Simulation summary

formula & symmetry & case & theory & result & lab value \\
\hline
Y2AsPO6 & #160 & at the lattice parameters of Sc2AsPO6 & vdW-DF2 & calculated min. direct gap 3.817 eV & - \\
C6H4F8N2O6 & #2 & under biaxial strain of -0.8% in the (100) plane & PET-OMat-S+D3(BJ) (machine-learned potential) & mean atomic volume 11.2 Å³/atom & unstrained C6H4F8N2O6 (P-1): volume 11.69 Å³/atom (293 K, diffraction) \\